HSEsol predicts that the (100) surface of InGaAs2 in Pmn21 (8.3 Å film) has an ionization energy of 5.42 eV. HSE06@PBE predicts that the (11-20) facet of trigonal SiSn in #156 (H-terminated 8.5 Å slab) has an ionization energy of 4.94 eV. r²SCAN+rVV10 gives a sheet of HfSnS4 in P2/m (2 layers) an ionization energy of 6.92 eV. r²SCAN gives the (10-11) facet of trigonal CaZn2Sb2 in #164 (6.9 Å thick) an ionization energy of 4.45 eV. PBE0@PBE predicts that a sheet of Hf3S4Se2 in Cm (2 layers) has an ionization energy of 6.69 eV. LDA gives a sheet of Hg3B2O6 in R-3c (2 layers) an ionization energy of 6.80 eV. GGA-PBE predicts that the (110) surface of NaFeF3 in Cmcm (12.1 Å film) has an ionization energy of 3.96 eV. LDA predicts that a thin film exposing the (001) face of HfO2 (around 10 Å in thickness) has an ionization energy of 7.63 eV. GGA-PBEsol gives an ultrathin sheet of WMoTeS3 (remark: doubtful) an ionization energy of 4.81 eV. HSE06@PBE predicts that an ultrathin sheet of rhombohedral SnBiSbTe4 in #160 (thickness 1 layer) (remark: doubtful) has an ionization energy of 5.12 eV. revPBE gives the (001) facet of cubic CoSbS in #198 (5.8 Å thick) an ionization energy of 4.16 eV. HSE03 gives a sheet of FeCl3 (remark: not the ground state) an ionization energy of 8.56 eV. GGA-PBEsol predicts that the (11-20) surface of In2GaP3 in P3m1 (4.1 Å film) has an ionization energy of 5.48 eV. In experiments on CdTe (F-43m), the ionisation energy is 5.9 eV (photoemission threshold). PBE+D3(BJ) gives the (11-20) surface of wurtzite CdTe in P63mc (9.2 Å film) an ionization energy of 5.40 eV. GGA-PBE gives the (010) surface of Ga3AlAs4 in Cm (4.1 Å film) an ionization energy of 5.35 eV. HSE03 gives the (11-20) facet of rhombohedral Pb2SeTe in #166 (8.8 Å thick) an ionization energy of 4.90 eV. MS2 gives the (11-20) surface of GaAl2P3 in P3m1 (3.9 Å film) an ionization energy of 6.18 eV. r²SCAN predicts that the (110) facet of rocksalt SrSe in #225 (11.0 Å thick) has an ionization energy of 4.18 eV. GGA-PBEsol gives the (10-10) facet of rhombohedral MgZnO2 in #166 (4.3 Å thick) an ionization energy of 4.11 eV. PBE+D3(BJ) predicts that a sheet of Sb2Te3 in Pnma (1 layer) has an ionization energy of 4.77 eV. GGA-PBEsol gives the (10-10) facet of trigonal ScInGa2O6 in #164 (11.5 Å thick) an ionization energy of 6.42 eV. In the lab, WS2 (R3m) shows an ionisation energy of 5.74 eV (film, 1 layer). LDA predicts that an ultrathin sheet of 3R-WS2 in #160 (layer count 2) (remark: doubtful) has an ionization energy of 5.44 eV. HSE06@PBE predicts that the (100) surface of Cd2MgSe3 in I-4m2 (4.3 Å film) has an ionization energy of 6.47 eV. LDA predicts that a sheet of HfZrS2Se2 in Cm (1 layer) (remark: doubtful) has an ionization energy of 6.12 eV. vdW-DF-cx gives the (010) facet of orthorhombic TiGeO4 in #65 (16.1 Å thick) an ionization energy of 7.73 eV. rev-vdW-DF2 gives an ultrathin sheet of rhombohedral SnSb2Te4 in #166 (thickness 1 layer) an ionization energy of 5.11 eV. PBE0@PBE predicts that the (110) facet of hieratite (K2SiF6) (8.6 Å thick) has an ionization energy of 10.56 eV. GGA-PBEsol predicts that the (11-20) facet of rhombohedral Al2AsSb in #160 (8.4 Å thick) has an ionization energy of 5.09 eV. GGA-PBE predicts that the (001) facet of anatase-type ZrO2 (5.4 Å thick) has an ionization energy of 5.89 eV. PBE0@PBE predicts that the (010) surface of SnSiO4 in P21212 (9.8 Å film) has an ionization energy of 8.81 eV. WC gives an ultrathin sheet of Ga4Se3S (remark: doubtful) an ionization energy of 5.84 eV. Measurements on LiF (Fm-3m) find an ionisation energy of 12 eV (approximate value, top of F 2p valence band). HSE06@PBE gives the (110) facet of cubic LiF in #225 (7.2 Å thick) an ionization energy of 8.91 eV.